| crystal | symmetry | system | theory | remark | result | expt. |
|---|---|---|---|---|---|---|
| zircon-type ScPO₄ | - | +1.5% uniaxial deformation along [110] | DFT (PBEsol) | - | cell parameter a 6.607 angstrom; unit-cell edge length c 5.776 angstrom; ρ_calc 3.687 g/cm³; mean distance to the closest neighbouring atom 1.648 angstrom; shortest O nearest-neighbour distance 1.546 angstrom; maximum distance from O to its first-shell neighbors 1.546 angstrom | ScPO4 (xenotime (zircon-type) tetragonal, I41/amd): a = 6.571, c = 5.789 Å (300 K, powder XRD); unstrained ScPO4 (tetragonal, I41/amd): density 3.7 g/cm³ |
| HfVTi₂O₈ | Cmm2 | biaxial ε_∥ = -0.5%, (100) plane | DFT (PBEsol) | - | cell parameter a 6.541 angstrom; lattice constant b 6.560 angstrom; unit-cell edge length c 5.981 angstrom; ρ_calc 5.864 g/cm³; mean distance to the closest neighbouring atom 1.943 angstrom; shortest Hf nearest-neighbour distance 2.055 angstrom | - |
| CoVSe₄ | Cmmm | at a pressure of 5 GPa | DFT-LDA | - | cell parameter a 7.733 angstrom; lattice constant b 7.896 angstrom; unit-cell edge length c 3.414 angstrom; ρ_calc 6.783 g/cm³; mean distance to the closest neighbouring atom 2.298 angstrom; shortest Se nearest-neighbour distance 2.281 angstrom | - |
| In₃AlAs₄ | Cm | biaxial ε_∥ = -1.5%, (001) plane | DFT (PBEsol) | - | cell parameter a 13.79 angstrom; lattice constant b 4.165 angstrom; unit-cell edge length c 7.397 angstrom; ρ_calc 5.314 g/cm³; mean distance to the closest neighbouring atom 2.528 angstrom; shortest In nearest-neighbour distance 2.593 angstrom | - |
| SnGe3 | P-4m2 | -1% uniaxial strain along [110] | DFT (PBEsol) | - | cell parameter a 4.148 angstrom; unit-cell edge length c 5.932 angstrom; ρ_calc 5.476 g/cm³; mean distance to the closest neighbouring atom 2.521 angstrom; shortest Sn nearest-neighbour distance 2.612 angstrom; maximum distance from Sn to its first-shell neighbors 2.612 angstrom | - |
| Li₄Nb₃Mn₃Te₂O₁₆ | Cm | - | DFT (r2SCAN) | not the ground state | cell parameter a 10.96 angstrom; lattice constant b 6.024 angstrom; unit-cell edge length c 10.46 angstrom; ρ_calc 4.723 g/cm³; mean distance to the closest neighbouring atom 1.936 angstrom; angle β between the conventional lattice vectors a and c 90.78 ° | - |
| SnCuPF | P4/mmm | - | DFT (r2SCAN) | - | cell parameter a 3.911 angstrom; unit-cell edge length c 4.491 angstrom; ρ_calc 5.613 g/cm³; mean distance to the closest neighbouring atom 2.246 angstrom | - |
| ZrSi2O6 | C222 | at 4.5 GPa | DFT (r2SCAN) | - | cell parameter a 5.106 angstrom; lattice constant b 9.692 angstrom; unit-cell edge length c 5.933 angstrom; ρ_calc 2.753 g/cm³; mean distance to the closest neighbouring atom 1.638 angstrom; shortest O nearest-neighbour distance 1.596 angstrom | - |
| CoNi3Si8 | Cmmm | +3% uniaxial strain along [001] | DFT (PBE) | - | cell parameter a 7.665 angstrom; lattice constant b 10.58 angstrom; unit-cell edge length c 3.947 angstrom; ρ_calc 4.769 g/cm³; mean distance to the closest neighbouring atom 2.327 angstrom; shortest Si nearest-neighbour distance 2.307 angstrom | - |
| Fe₂CoNi | P4/mmm | - | DFT (PBEsol) | - | cell parameter a 2.885 angstrom; unit-cell edge length c 15.83 angstrom; ρ_calc 8.671 g/cm³; mean distance to the closest neighbouring atom 2.426 angstrom; shortest Ni nearest-neighbour distance 2.413 angstrom; maximum distance from Ni to its first-shell neighbors 2.885 angstrom | - |
| MoRu₂Al | Fm3̄m | at a pressure of 9 GPa | DFT (PBEsol) | - | cell parameter a 5.992 angstrom; ρ_calc 10.04 g/cm³; mean distance to the closest neighbouring atom 2.595 angstrom; shortest Ru nearest-neighbour distance 2.595 angstrom; maximum distance from Ru to its first-shell neighbors 2.595 angstrom; relative change in volume ΔV/V_0 -3.101 % | - |
| C16 Zr₂Ni | - | biaxial ε_∥ = +2%, (001) plane | DFT (PBE) | - | cell parameter a 6.630 angstrom; unit-cell edge length c 5.123 angstrom; ρ_calc 7.113 g/cm³; mean distance to the closest neighbouring atom 2.717 angstrom; shortest Zr nearest-neighbour distance 2.795 angstrom; maximum distance from Zr to its first-shell neighbors 3.514 angstrom | unstrained Zr2Ni (I4/mcm): density 7.234 g/cm³ (single crystal, 293 K); unstrained Zr2Ni (I4/mcm): a = 6.509, c = 5.259 Å (303 K, powder XRD) |
| AlB3N2P2 | - | sheet | DFT (PBEsol) | - | cell parameter a 3.047 angstrom; lattice constant b 5.227 angstrom; mean distance to the closest neighbouring atom 1.614 angstrom; thickness excluding van der Waals radii 3.396 angstrom; shortest B nearest-neighbour distance 1.392 angstrom; maximum distance from B to its first-shell neighbors 1.696 angstrom | - |
| ThCoGa4 | Cmcm | -3% uniaxial strain along [001] | DFT (r2SCAN) | - | cell parameter a 4.196 angstrom; lattice constant b 15.71 angstrom; unit-cell edge length c 6.359 angstrom; ρ_calc 9.034 g/cm³; mean distance to the closest neighbouring atom 2.539 angstrom; shortest Ga nearest-neighbour distance 2.302 angstrom | - |
| WHf₂SiO₈ | Pm | at a pressure of 3 GPa | DFT (r2SCAN) | - | cell parameter a 4.665 angstrom; lattice constant b 2.981 angstrom; unit-cell edge length c 9.356 angstrom; ρ_calc 8.895 g/cm³; mean distance to the closest neighbouring atom 1.916 angstrom; shortest W nearest-neighbour distance 1.939 angstrom | - |
| HgZn5Te6 | Cm | -2% biaxial strain in the (100) plane | DFT (r2SCAN) | - | cell parameter a 7.641 angstrom; lattice constant b 12.86 angstrom; unit-cell edge length c 7.426 angstrom; ρ_calc 6.219 g/cm³; mean distance to the closest neighbouring atom 2.629 angstrom; shortest Te nearest-neighbour distance 2.603 angstrom | - |
| Ta₃Ge₅ | P4/mmm | - | DFT (r2SCAN) | - | cell parameter a 4.290 angstrom; unit-cell edge length c 7.289 angstrom; ρ_calc 11.21 g/cm³; mean distance to the closest neighbouring atom 2.808 angstrom | - |
| AlTaO4 | C2/m | -0.75% uniaxial strain along [010] | DFT (r2SCAN) | - | cell parameter a 12.18 angstrom; lattice constant b 3.753 angstrom; unit-cell edge length c 6.473 angstrom; ρ_calc 6.413 g/cm³; mean distance to the closest neighbouring atom 1.861 angstrom; shortest Ta nearest-neighbour distance 1.811 angstrom | AlTaO4 (C2/m): a = 12.135, b = 3.776, c = 6.449 Å (database entry for the structure in Z. Anorg. Allg. Chem. 596, on the paper's own axes); unstrained AlTaO4 (alumotantite, Pbcn): density 7.47 g/cm³ |
| Mg2PbSbBr3 | P4/mmm | at 0.5 GPa | DFT-LDA | - | cell parameter a 5.744 angstrom; unit-cell edge length c 5.932 angstrom; ρ_calc 5.236 g/cm³; mean distance to the closest neighbouring atom 2.872 angstrom; shortest Mg nearest-neighbour distance 2.872 angstrom; maximum distance from Mg to its first-shell neighbors 2.966 angstrom | - |
| MnFe₃P₄O₁₆ | Pm | - | PBE+U | - | cell parameter a 4.876 angstrom; lattice constant b 5.930 angstrom; unit-cell edge length c 9.930 angstrom; angle β between the conventional lattice vectors a and c 90.50 ° | - |
| CsLi3S2 | P-3m1 | +1% biaxial strain in the (0001) plane | DFT (r2SCAN) | - | cell parameter a 5.999 angstrom; ρ_calc 1.861 g/cm³; mean distance to the closest neighbouring atom 2.500 angstrom; shortest S nearest-neighbour distance 2.226 angstrom; maximum distance from S to its first-shell neighbors 2.226 angstrom | - |
| ScPb₂TaO₆ | Amm2 | - | DFT (PBE) | - | cell parameter a 8.170 angstrom; lattice constant b 5.847 angstrom; unit-cell edge length c 5.951 angstrom; ρ_calc 8.601 g/cm³; mean distance to the closest neighbouring atom 2.053 angstrom; shortest Pb nearest-neighbour distance 2.419 angstrom | - |
| CdZnO₂ | P4/mmm | - | DFT (PBE) | - | cell parameter a 3.241 angstrom; unit-cell edge length c 4.567 angstrom; ρ_calc 7.260 g/cm³; mean distance to the closest neighbouring atom 2.284 angstrom; d_min(Cd–any atom) 2.284 angstrom | - |
| Co₂PCl | R3m | at a pressure of 2 GPa | rev-vdW-DF2 | - | cell parameter a 3.399 angstrom; unit-cell edge length c 18.92 angstrom; ρ_calc 4.848 g/cm³; mean distance to the closest neighbouring atom 2.194 angstrom; shortest Cl nearest-neighbour distance 2.320 angstrom; maximum distance from Cl to its first-shell neighbors 2.320 angstrom | - |
| WMoS₄ | Pmma | - | PBE+D3(BJ) | - | cell parameter a 12.12 angstrom; lattice constant b 3.152 angstrom; unit-cell edge length c 5.461 angstrom; ρ_calc 6.497 g/cm³; mean distance to the closest neighbouring atom 2.402 angstrom; shortest S nearest-neighbour distance 2.400 angstrom | - |
| TaNbO₅ | P2₁/m | at a pressure of 4 GPa | DFT (PBEsol) | - | cell parameter a 3.879 angstrom; lattice constant b 3.805 angstrom; unit-cell edge length c 12.86 angstrom; ρ_calc 6.193 g/cm³; mean distance to the closest neighbouring atom 1.877 angstrom; shortest Nb nearest-neighbour distance 1.795 angstrom | - |
| WTiO₄ | Cmmm | biaxial ε_∥ = +3%, (010) plane | DFT (r2SCAN) | - | cell parameter a 6.820 angstrom; lattice constant b 6.761 angstrom; unit-cell edge length c 2.940 angstrom; ρ_calc 7.245 g/cm³; mean distance to the closest neighbouring atom 1.998 angstrom; shortest O nearest-neighbour distance 1.993 angstrom | - |
| hexagonal FeNiGe | - | biaxial ε_∥ = +0.8%, (112̄0) plane | DFT (PBE) | - | cell parameter a 4.093 angstrom; unit-cell edge length c 5.144 angstrom; ρ_calc 8.417 g/cm³; mean distance to the closest neighbouring atom 2.423 angstrom; shortest Ni nearest-neighbour distance 2.348 angstrom; maximum distance from Ni to its first-shell neighbors 2.700 angstrom | unstrained FeNiGe (MnGeNi type, hexagonal, P63/mmc): a = 4.016, c = 5.082 Å |
| ZnAl₂SiO₆ | P3̄m1 | at a pressure of 1.5 GPa | PBE+D3(BJ) | - | cell parameter a 2.906 angstrom; unit-cell edge length c 13.78 angstrom; ρ_calc 4.012 g/cm³; mean distance to the closest neighbouring atom 1.808 angstrom; shortest Si nearest-neighbour distance 1.880 angstrom; maximum distance from Si to its first-shell neighbors 1.880 angstrom | - |
| Cr₄Pd₂B | Fd3̄m | - | DFT (PBE) | - | cell parameter a 11.26 angstrom | - |
| PtNi3Al4 | R3 | -1% uniaxial strain along [0001] | DFT (PBEsol) | - | cell parameter a 6.605 angstrom; unit-cell edge length c 8.024 angstrom; ρ_calc 7.872 g/cm³; mean distance to the closest neighbouring atom 2.421 angstrom; shortest Ni nearest-neighbour distance 2.409 angstrom; maximum distance from Ni to its first-shell neighbors 2.879 angstrom | - |
| PdPtSn₂ | Pmn2₁ | - | DFT (PBEsol) | - | cell parameter a 3.954 angstrom; lattice constant b 6.109 angstrom; unit-cell edge length c 6.331 angstrom; ρ_calc 11.70 g/cm³; mean distance to the closest neighbouring atom 2.659 angstrom; shortest Pd nearest-neighbour distance 2.654 angstrom | - |